Calculated properties

PBEsol+D3(BJ) run on MgGeP2 (I-42d) finished: volume = 21.5 Å³/atom
r2SCAN+D3(BJ) run on KNaLi2Se2 (P4mm) finished: volume = 21.7 Å³/atom
BEEF-vdW run on Mo2TiTe6 (C2/m) finished: volume = 27.9 Å³/atom
AM05 run on HfGe (Cmcm) finished: volume = 17.7 Å³/atom
MS1 run on TaAl4 (R-3m) finished: volume = 16.7 Å³/atom
DFT (r2SCAN) run on VMo3 (Fm-3m) finished: volume = 15.0 Å³/atom
r2SCAN+D3(BJ)-ATM run on Pt2CuIn (Fm-3m) finished: volume = 15.4 Å³/atom
DFT (r2SCAN) run on Cs2AuCl (Cmcm), +2.4% biaxial strain in the (001) plane finished: volume = 43.3 Å³/atom
DFT (PBEsol) run on W2IrPt (Pmmm) finished: volume = 14.9 Å³/atom
MACE-MPA-0 (machine-learned potential) run on Ti2TaCd (Fm-3m) finished: volume = 17.5 Å³/atom
DFT (PBEsol) run on BeAlB (F-43m) finished: volume = 10.1 Å³/atom
DFT (r2SCAN) run on Hf2RuCu (Fm-3m) finished: volume = 16.9 Å³/atom
DFT (PBEsol) run on SrCu2O3 (Pmmn) finished: volume = 13.0 Å³/atom
PET-OMat-S (machine-learned potential) run on Sc3NiCu2 (P4/mmm) finished: volume = 16.7 Å³/atom
r2SCAN+D3(BJ) run on Mg3GeO (Pm-3m) finished: volume = 14.4 Å³/atom
PET-MAD-S 1.6 (machine-learned potential) run on Rb2ThSnS4 (P2/m) finished: volume = 29.7 Å³/atom
SevenNet-0 (machine-learned potential) run on CuSiAsO (R3m) finished: volume = 16.5 Å³/atom
hybrid DFT (HSE06) run on TiMoInC (P63mc) finished: volume = 14.5 Å³/atom
DFT-LDA run on ordered Sn0.25Si0.75 (Cm) finished: volume = 22.5 Å³/atom
DFT (r2SCAN) run on Hf3PtZn2 (P-3m1) finished: volume = 17.9 Å³/atom
DFT (r2SCAN) run on NaBiTe2 (R3m) finished: volume = 33.8 Å³/atom
DFT (r2SCAN) run on GaAl2P3 (Imm2) finished: volume = 20.4 Å³/atom
DFT (PBEsol) run on Sc3RhAl3Sn2 (P-62m) finished: volume = 19.1 Å³/atom
DFT (r2SCAN) run on NaPSe2 (R-3m) finished: volume = 21.5 Å³/atom
PET-OMAD-S (machine-learned potential) run on ordered LiCl0.5Br0.5 (P-4m2) finished: volume = 22.2 Å³/atom
DFT (PBEsol) run on B3As2Sb (Imm2) finished: volume = 14.9 Å³/atom
MACE-MPA-0+D3(BJ) (machine-learned potential) run on RbLiMgSe2 (I-4m2) finished: volume = 25.5 Å³/atom
MACE-MPA-0 (machine-learned potential) run on AuSn2 (C2/c) finished: volume = 24.5 Å³/atom; vs expt.: AuSn2 (Pbca): volume 23.72 Å³/atom (diffraction)
r2SCAN+SOC run on VWN (Imma) finished: volume = 11.2 Å³/atom
DFT (PBEsol) run on CdSeO4 (Pmn21) finished: volume = 13.5 Å³/atom
DFT (r2SCAN) run on ZrSnO4 (Cmmm) finished: volume = 12.6 Å³/atom
DFT (PBEsol) run on ZnSnN2 (R-3m) finished: volume = 11.2 Å³/atom